Computed values

(001)-oriented AlGaS₃ surface in C2/m, film thickness 20.6 Å
functional: DFT-LDA
valence band maximum below the vacuum level: 6.52 eV

HfS₄Zr in C2/m, ultrathin sheet, 2-layer-thick film
functional: PBE+D3(BJ)
valence band maximum below the vacuum level: 6.35 eV

(10-10)-oriented WZ aluminum arsenide surface, film thickness 6.9 Å
functional: DFT-LDA
valence band maximum below the vacuum level: 5.58 eV
experiment: AlAs (F-43m): ionisation energy 6 eV

ε-gallium selenide, ultrathin sheet, 3-layer-thick film
functional: r2SCAN+D3(BJ)
valence band maximum below the vacuum level: 5.56 eV
experiment: GaSe (P-6m2): ionisation energy 5.4 eV (ultraviolet photoemission in ultrahigh vacuum)